At the LAK level, a neutral P vacancy in InAl2N2P (space group P3m1) (24-atom cell, from the pure elements) (remark: doubtful: it includes the strain energy of another functional's geometry) shows a defect formation enthalpy ΔHf of 2.8 eV.
According to r²SCAN, Si substituting for C in C (space group Fd-3m) (1 in 54) has an a of 3.599 Å, a mean dopant-site bond length (CN = 4) of 1.721 Å and a ΔV/V (per-atom volumes) of 3.026 %.
According to r²SCAN, Lu4Pt2CoNiSb4 (space group R3m) has an average DOS within approximately ±0.4 eV of the Fermi level of 0.328 states/eV per atom.
According to r²SCAN, As(Ga)^{0} (site 1 of 4) in InGa2As3 (space group Pm) (24 atoms per supercell) has an average outward movement of the atoms coordinating the defect site of 0.100 Å and a displacement d_max of the most displaced host atom of 0.197 Å.
According to GGA-PBEsol, the (010) surface plane of NbWMo (space group Fmm2) (9.0 Å thick film) has a work function of 4.6 eV.
At the r²SCAN level, the (11-20) surface plane of Ca2N (space group R-3m) (3.6 Å thick film) shows a work function of 2.0 eV. In the lab, Ca2N (R-3m) shows a work function of 2.6 eV (photoemission).
At the LAK level, half-Heusler LiInSn (space group F-43m) shows an average DOS within approximately ±0.4 eV of the Fermi level of 0.070 states/eV per atom.
At the GGA-PBE level, a neutral H interstitial in W3MoS4Te4 (space group Pm) (24-atom cell) shows an average DOS within approximately ±0.4 eV of the Fermi level of 0.291 states/eV per atom.
At the GGA-PBEsol level, Bi substituting for Se (site 1 of 2) in Se (space group C2) (under +2% of biaxial strain in the (11-20) plane, 4.17% Bi) shows an a of 7.172 Å, a lattice constant b of 3.971 Å, a length of lattice vector c of 5.239 Å, a mean dopant-site bond length (CN = 2) of 2.761 Å and a ΔV/V (per-atom volumes) of 0.651 %.
According to GGA-PBEsol, the (11-20) surface of Sr2OS (space group R-3m) (7.8 Å film) has a calculated smallest valence-to-conduction band gap at the same k-point of 2.293 eV.
According to SevenNet-l3i5+D3(BJ) (machine-learned potential), chalcopyrite AgInTe2 has a mean atomic volume of 33 A^3/atom. In experiments on it, the volume is 33.02 Å³/atom (diffraction).
At the GGA-PBEsol level, the (001) surface of MoCo2B4 (space group Immm) (6.2 Å film) shows a surface energy σ of 2.7 J/m².
At the rVV10 level, a two-dimensional structure of MoTe4Br (space group P-1) (thickness 1 layer) shows a cleavage energy Ecl of 0.4 J/m².
According to SevenNet-0 (machine-learned potential), the (11-20) surface plane of rhombohedral LaAlO3 (5.4 Å thick film) has a surface energy σ of 1.1 J/m².
At the PBE+D3(BJ) level, a two-dimensional structure of TaSn2S5Se (space group Cm) (2L) shows a cleavage energy Ecl of 0.4 J/m².
At the PET-OMat-S (machine-learned potential) level, the (010) surface plane of Sc4AlInN6 (space group C2/m) (9.4 Å thick film) shows a surface energy σ of 2.3 J/m².
According to MACE-MPA-0 (machine-learned potential), Ti2NCl (space group P-3m1) (remark: doubtful: it relaxed to a cell whose proportions differ from the given one's by over 8%) has a Voigt–Reuss–Hill shear modulus of 61.04 GPa, an E_VRH of 154.0 GPa, an elastic modulus C11 of 237.1 GPa, an elastic modulus C12 of 53.07 GPa, an elastic modulus C13 of 46.56 GPa and an elastic modulus C33 of 205.8 GPa.
At the GGA-PBEsol level, the (11-20) surface plane of VSiC2 (space group R3m) (6.2 Å thick film) shows a work function of 4.6 eV.
At the PBE+D3(BJ) level, 2H-WS2 (space group P63/mmc) (under +4.5% of biaxial strain in the (0001) plane) shows an a of 3.296 Å and a length of lattice vector c of 11.96 Å. As measured, unstrained WS2 (2H, P63/mmc) has a = 3.154 Å.
According to MACE-MPA-0 (machine-learned potential), CdFeO2 (space group R-3m) (remark: doubtful: it relaxed to a cell whose proportions differ from the given one's by over 8%) has a bulk elastic modulus of 145 GPa.
At the GGA-PBEsol level, the (110) surface of Ge2N2O (space group Cmc21) (14.8 Å film) shows an electron affinity χ of 4.5 eV.
According to GGA-PBEsol, Ti(Zr) in ZrNi4Zn (space group F-43m) (1 of 4 replaced) has an a of 6.653 Å, a mean dopant-site bond length (CN = 16) of 2.754 Å and a ΔV/V (per-atom volumes) of -1.427 %.
According to GGA-PBEsol, Pb(Al) (site 3 of 3) in GaAl3As4 (space group R3m) (1 of 12 replaced) has a calculated electronic gap between occupied and empty levels of 0.000 eV.
At the HSE06@PBE level, the (010) surface plane of In2AlPAs2 (space group Cm) (8.2 Å thick film) shows an electron affinity χ of 3.6 eV.
According to rSCAN, V(Al)^{0} in theta-Al2Cu (space group I4/mcm) (24-atom cell, Al-rich growth conditions) (remark: doubtful: it includes the strain energy of another functional's geometry) has a defect formation enthalpy ΔHf of 1.3 eV.
According to MACE-MPA-0 (machine-learned potential), Mn3Ge (space group P63/mmc) has a mean atomic volume of 12 A^3/atom.
At the vdW-DF-cx level, V(Mo)^{0} in MoRu2Co (space group P4/mmm) (32 atoms per supercell) shows an average DOS within approximately ±0.4 eV of the Fermi level of 1.098 states/eV per atom.
At the HSE level, the (0001) surface plane of In2S3 (space group R-3c) (11.9 Å thick film) shows a calculated band gap of 1.7 eV. Experimentally, bulk In2S3 (β, I41/amd) has a band gap of 2.0 eV (direct).
At the optB88-vdW level, the (100) surface plane of HfTiSi2 (space group Pmn21) (7.4 Å thick film) shows an average DOS within approximately ±0.2 eV of the Fermi level of 0.623 states/eV per atom.
At the optB88-vdW level, the (001) surface plane of KH (space group Fm-3m) (5.6 Å thick film) shows an E_vac − E_VBM of 3.8 eV.
At the BLYP level, the (11-20) surface plane of MgAg (space group R-3m) (7.5 Å thick film) shows an average DOS within approximately ±0.2 eV of the Fermi level of 0.411 states/eV per atom.
At the WC level, the (11-20) surface of TiTaC2 (space group R-3m) (6.2 Å film) (remark: doubtful: it includes the strain energy of another functional's geometry) shows a surface energy σ of 4.0 J/m².